Formula & Symmetry & System & observed & Functional & Remark & Result \\
\hline
NaGeP & P63mc & - & - & r2SCAN+rVV10 & - & theoretical smallest direct band-gap energy E$_g$,dir 1.67 eV \\
Sc$_2$HfCO$_2$ & No. 194 & - & - & r²SCAN & - & E$_{form}$ -2.27 eV per atom \\
ZrTaSi$_4$ & No. 22 & slab: large & - & r²SCAN & - & energy of hydrogen adsorption with the regularized-restored SCAN (r²SCAN) functional -0.19 eV; energy of sulfur adsorption with the regularized-restored SCAN (r²SCAN) functional -2.22 eV; r²SCAN adsorption energy difference ΔE_H* − ΔE_S* 2.03 eV \\
Pt$_{35}$GeS$_{36}$ & No. 25 & - & - & r2SCANh & - & theoretical electronic band gap 1.03 eV \\
SrAg$_7$FeV$_7$F$_{48}$ & No. 12 & - & - & r2SCANh & - & crystallographic density D$_x$ 4.21 g/cm^3; formation energy ΔE$_{cp}$ relative to the most competing phases 31 meV atom⁻¹ \\
NaSnB$_3$ & No. 166 & - & - & r²SCAN & - & E$_{form}$ 0.02 eV per atom \\
Li4Cr5F30 & P-1 & (10-1) surface & - & r2SCAN+U+rVV10 & - & surface energy 0.27 J m⁻² \\
Mo$_3$PtN & No. 221 & (210) facet & - & r²SCAN & - & surface energy 2.50 J m⁻² \\
W$_2$Mo$_2$C$_3$O$_2$ & No. 166 & (11$\bar{2}$0) facet & - & r²SCAN & - & electron work function 4.68 eV \\
PtMo2O8 & C2/c & - & - & HSE & - & E$_{form}$ -1.42 eV per atom \\
Sr6PbZr(BO3)6 & R-3 & - & - & DD-RSH-CAM & - & theoretical electronic band gap from the dielectric-dependent range-separated hybrid DD-RSH-CAM 6.64 eV \\
InSbS$_3$ & No. 62 & - & - & HSE06+D3 & - & E$_{form}$ -0.52 eV per atom \\
CaCdHf$_2$O$_6$ & No. 146 & - & - & r²SCAN & - & E$_{form}$ -3.20 eV per atom \\
Sr$_3$GeN$_3$ & No. 148 & - & - & r²SCAN & - & rigidity modulus 42 GPa; modulus of elasticity 106 GPa \\
trivanadium silicide (V$_3$Si) & No. 86 & - & V3Si (Pm-3n): bulk modulus = 176 GPa (300 K) & GGA-PBEsol & - & bulk elastic modulus 195 GPa \\
Mg$_3$Sc$_7$N$_9$ & No. 38 & - & - & r²SCAN & - & magnetic moment 0.00 μB per atom \\
DyIn3O6 & I2_12_12_1 & - & - & r²SCAN & 4f moments left out & magnetic moment 0.00 μB per atom \\
Li$_2$CaSn$_2$Te$_4$ & No. 166 & - & - & r²SCAN & - & rigidity modulus 21 GPa; modulus of elasticity 54 GPa \\
Rh5Cd2SiB2 & Pmmm & - & - & r²SCAN & - & E$_{form}$ -0.37 eV per atom \\
Ca$_2$Pd$_3$O$_5$ & No. 66 & - & - & r²SCAN & - & E$_{form}$ -1.67 eV per atom \\
Y$_{11}$HfGe$_6$Se$_6$ & No. 5 & (010) facet & - & r²SCAN & - & ΔE$_{ads}$ of undissociated H$_2$ at the r²SCAN level -0.21 eV \\
La$_3$Pd$_3$Bi$_4$ & No. 220 & - & - & r2SCAN+rVV10 & - & E$_{form}$ -0.97 eV per atom \\
SnTe & R3m & (10-11) surface & - & r2SCAN+rVV10 & - & surface energy 0.42 J m⁻² \\
HgZn34PtTe36 & Pmm2 & - & - & r²SCAN & the magnetic order is undecided & maximum local moment m$_{max}$ 0.17 Bohr magnetons; saturation magnetisation μ_0M_s 0.00 T; Fermi-level spin polarization magnitude 7 %; energy advantage of parallel spin alignment over the best alternative arrangement -1 meV per magnetic atom \\